First-principles data

Calculations on hexagonal BaI2 with revPBE+D3(BJ) (remark: doubtful: it includes the strain energy of another functional's geometry) yield an energy relative to the Pnma phase of 0.02 meV per atom.
Calculations on SrBF4I (F-43m) with LAK yield a volume of 17.8 A^3/atom.
With PBE, we obtain for TaNb3C4 (Cmmm) (+2% biaxial strain in the (001) plane) a volume of 11.6 A^3/atom.
With PET-OMat-S+D3(BJ) (machine-learned potential), we obtain for Cs2AgInCl6 double perovskite (pressurized to 1 GPa) a volume of 28.1 A^3/atom. As measured, Cs2AgInCl6 (Fm-3m) at ambient pressure has a volume of 28.68 Å³/atom (213 K, diffraction).
With PBEsol, we obtain for orthorhombic W2CrS6O3 (Cmmm) (remark: doubtful) a highest spin magnetic moment among all atomic sites of 2.469 μ_B.
With RPBE, we obtain for a sheet of Bi2Se3 an IP of 5.56 eV.
Calculations on a sheet of In3GaTe2Se2 (+2% uniaxial strain in its plane, at right angles to a shortest lattice vector) with PBE yield an average electron effective mass of 0.18 m₀.
With PET-OMat-S (machine-learned potential), we obtain for Si3Ge13 (P3m1) a wavenumber of the lowest-lying optical phonon at the Brillouin zone centre (negative if imaginary) of 33.85 cm^-1.
With PBEsol, we obtain for rock-salt LaAs (Fm-3m) a GH of 42.33 GPa, a Hill-averaged Young's modulus of 106.1 GPa, an elastic stiffness c11 of 169.8 GPa, an elastic stiffness c12 of 22.31 GPa and an elastic stiffness c44 of 28.67 GPa.
With LDA, we obtain for zinc-blende SiGe (F-43m) (at 4 GPa) a volume of 19.8 A^3/atom.
Calculations on orthorhombic PtNiCu2 (Pmm2) with PBEsol (remark: doubtful) yield a spin polarization P close to the Fermi level of -32.25 %.
Calculations on B1 InN with PET-MAD-S 1.6 (machine-learned potential) yield a GH of 105.9 GPa, a Hill-averaged Young's modulus of 267.3 GPa, an elastic stiffness c11 of 286.6 GPa, an elastic stiffness c12 of 137.9 GPa and an elastic stiffness c44 of 134.2 GPa.
Calculations on rhombohedral CdZn3Te4 (R3m) with PBE yield a computed bandgap energy of 0.74 eV.
With PBE, we obtain for orthorhombic tridymite (SiO2) (C2221) a volume of 15.7 A^3/atom. Experimentally, it has a volume of 15.08 Å³/atom (diffraction).
Calculations on Li3InAs2Mo2O14 (P-1) with r²SCAN0 yield a computed minimum vertical band gap of 5.466 eV.
Calculations on antiperovskite Sr3PbO (Pm-3m) with PBEsol yield a volume of 26.9 A^3/atom. In experiments on it, the volume is 27.32 Å³/atom (diffraction).
With PBEsol, we obtain for orthorhombic CrZn3As2Cl2 (Cmm2) an enthalpy of formation of -0.28 eV/atom.
With WC, we obtain for rock-salt LiH (ε_[111] = +0.8%, uniaxial) a computed minimum vertical band gap of 2.817 eV.
With PBE, we obtain for Pb2TiSnO6 (P4/mmm) an enthalpy of formation of -1.79 eV/atom.
Calculations on Zn5HgSe6 (P3m1) with Stillinger-Weber (force field) (remark: without LO-TO splitting) yield a top zone-centre optical mode of 333 cm^-1.
Calculations on cassiterite (SnO2) (ε_[001] = -1%, uniaxial) with PBEsol yield a ⟨ε⊥⟩ of 0.368 %.
Calculations on γ-Ni2SiO4 (↑↓↑↓ spin stacking of (001) planes) with PBE yield a ρ_calc of 5.163 g/cc and an average nearest-neighbor distance of 1.795 Å. Experiment gives Ni2SiO4 (spinel, Fd-3m) a density of 5.35 g/cm³ (298 K, X-ray).
With PW91, we obtain for tetragonal BiTaO4 (I41/amd) an energy relative to the Cmmm phase of -38.33 meV per atom.
With vdW-DF-C09, we obtain for rhombohedral GeS (R3m) an enthalpy of formation of -0.55 eV/atom. When GeS (orthorhombic, Pnma) is measured, the formation enthalpy is -69 kJ/mol.